Calculated properties

Task: estimate the DFT (PBEsol) result for a neutral vacancy on the Cu sublattice in cuprous chromite (CuCrO2) (space group C2/m) (32-atom cell) (remark: doubtful: the moment doesn't fit the electron count, so bands are partly filled on this k-mesh).
Answer: net μ_spin per cell 0.851 μ_B and maximum local spin moment 2.253 μ_B

Q: What does PET-OMAD-S (machine-learned potential) give for the (110) surface plane of lanthanum diantimonide (LaSb2) (space group Cmce) (6.7 Å film)?
A: The surface formation energy is 0.62 J m⁻².

Task: estimate the DFT (PBEsol) result for ZrTiO4 (space group P21/m).
Answer: enthalpy of formation -3.23 eV/atom
When ZrTiO4 (alloy, Pbcn) is measured, the formation enthalpy is -2024 kJ/mol (298 K, oxide-melt solution calorimetry).

Q: What does DFT (PBE) give for P substituting for Si (site 4 of 4) in Ge7 Si4 Sn1 (space group Cm) (25% P)?
A: The unit-cell edge length a is 15.01 Å, the cell length b is 4.124 Å, the lattice constant c is 9.534 Å, the mean dopant–neighbour distance over the 4 closest atoms is 2.434 Å and the per-atom volume change ΔV/V0 is 0.127 %.

Task: estimate the DFT (LDA) result for Cl substituting for C (site 2 of 4) in C1 N1 Zr2 (space group Pm) (12.5% Cl).
Answer: electronic density of states near the Fermi level (within about 0.4 eV) 0.346 states/eV per atom

Task: estimate the DFT (PBE) result for Zr substituting for Lu in F2 Lu1 Se2 Y1 (space group R-3m) (1 in 4).
Answer: theoretical energy gap between occupied and unoccupied states 0.000 eV

Task: estimate the DFT (LDA) result for simple cubic germanium (001) (space group Pm-3m) (10.8 Å film).
Answer: surface formation energy 0.58 J m⁻²
In experiments on Ge (Fd-3m), the surface energy is 1.06 J/m² ({111} implied).

Q: What does DFT (r2SCAN) give for Ta substituting for Nb in niobium nitride (NbN) (space group Amm2) (under -1.2% of biaxial strain in the (10-10) plane, 25% Ta)?
A: The electronic density of states near the Fermi level (within about 0.4 eV) is 0.089 states/eV per atom.

Q: What does DFT (PBEsol) give for As1 Te1 Ti1 (space group Immm) (remark: doubtful)?
A: The electronic density of states near the Fermi level (within about 0.2 eV) is 0.145 states/eV per atom.

Q: What does hybrid DFT (HSE06) give for Mo4 S2 Se5 Te1 (space group P3m1)?
A: The theoretical maximum bandgap in the neighbourhood of the Fermi energy is 0.634 eV and the theoretical energy gap between occupied and unoccupied states is 0.634 eV.

Q: What does DFT (PBEsol) give for A15 Nb3Si (space group Pm-3n)?
A: The longitudinal sound speed in the polycrystalline material is 6.329 km/s, the polycrystalline transverse sound velocity is 3.374 km/s and the elastic Debye temperature θD is 443.8 K.
In the lab, it shows a Debye temperature of 310 K (A15).

Q: What does DFT (PBEsol) give for N substituting for C (site 3 of 6) in C2 Si1 Ta1 (space group P3m1) (1 in 18)?
A: The substitution energy E_sub is -2.05 eV.

Q: What does HSEsol give for a neutral S-on-W antisite defect in a sheet of tungsten disulfide (WS2) (36-atom cell)?
A: The ionisation energy is 5.63 eV.

Task: estimate the DFT (PBEsol) result for Al1 As2 In4 Sb3 (010) (space group Cm) (8.9 Å film).
Answer: electron affinity χ 3.93 eV

Q: What does DFT (LDA) give for a nanosheet of ordered Mo0.75W0.25Te2 (remark: doubtful: the cell and its end members may not have kept one structure)?
A: The alloy formation energy referenced to the corresponding MoTe2 and WTe2 sheets is -0.829 meV/atom.

Task: estimate the PBE+D3(BJ) result for SnGeSi2O8 (space group P1).
Answer: electron band mass 0.69 m_e

Q: What does PET-OMAD-S (machine-learned potential) give for the (001) surface of β-RuP4 (space group P-1) (11.6 Å film)?
A: The surface formation energy is 1.60 J m⁻².

Task: estimate the PBE+D2 result for the (111) surface of C (space group Fd-3m) (16.4 Å film, hydrogen-capped).
Answer: electron affinity χ 0.81 eV

Q: What does DFT (r2SCAN) give for Li4Zn4As3P (space group P-43m)?
A: The enthalpy of formation is -0.63 eV/atom.

Task: estimate the PET-OMat-S (machine-learned potential) result for a neutral vacancy on the S sublattice in titanium disulfide (TiS2) (space group P-3m1) (27-atom cell, S-rich) (remark: doubtful: it includes the strain energy of another functional's geometry).
Answer: ΔEf 1.46 eV

Q: What does rigid-ion Morse (force field) give for pyrophanite (manganese titanate) (space group R-3) (remark: not the ground state)?
A: The mean atomic volume is 11.2 A^3/atom.
Experiment gives it a volume of 10.89 Å³/atom (diffraction).

Q: What does PW91 give for Ti substituting for Al in Al1 Cl6 Sc1 (space group R-3) (1 in 4)?
A: The net μ_spin per cell is 1 μ_B and the maximum local spin moment is 0.913 μ_B.

Q: What does DFT (PBEsol) give for rutile-type iridium oxide (110) (12.6 Å film)?
A: The surface formation energy is 1.71 J m⁻².

Task: estimate the hybrid DFT (HSE06) result for the (010) surface plane of sodium metathioborate (NaBS2) (space group P21/c) (8.2 Å film).
Answer: ionisation energy 5.83 eV

Q: What does optB88-vdW give for ordered Zr0.2Ti0.8N (001) (space group Immm) (22.8 Å film)?
A: The work function Φ is 2.90 eV.

Q: What does DFT (LDA) give for CsCl-type PdCu (110) (10.7 Å film) (remark: doubtful)?
A: The electronic density of states near the Fermi level (within about 0.2 eV) is 0.684 states/eV per atom.

Task: estimate the GLLB-SC result for ZrSiC2 (space group R3m).
Answer: electron band mass 0.59 m_e

Q: What does DFT (PBE) give for a nanosheet of S4 V1 Zr1?
A: The work function Φ is 5.75 eV.

Q: What does PET-MAD-S 1.6 (machine-learned potential) give for BeZn3S3Se (space group R3m)?
A: The enthalpy of formation is -0.99 eV/atom.

Task: estimate the DFT (PBE) result for wurtzite indium antimonide (10-10) (16.1 Å film).
Answer: electron affinity χ 4.24 eV
Measurements on InSb (cubic, F-43m) find an electron affinity of 4.59 eV.

Task: estimate the DFT (r2SCAN) result for C1 Ge1 Sn14 (space group F-43m).
Answer: electronic density of states near the Fermi level (within about 0.4 eV) 0.216 states/eV per atom and ΔE_mix vs. P-43m GeSn7 and P-43m CSn7 13.30 meV/atom

Q: What does DFT (PBEsol) give for C1 N1 Nb2 (11-20) (space group P3m1) (6.5 Å film)?
A: The electronic density of states near the Fermi level (within about 0.2 eV) is 0.545 states/eV per atom.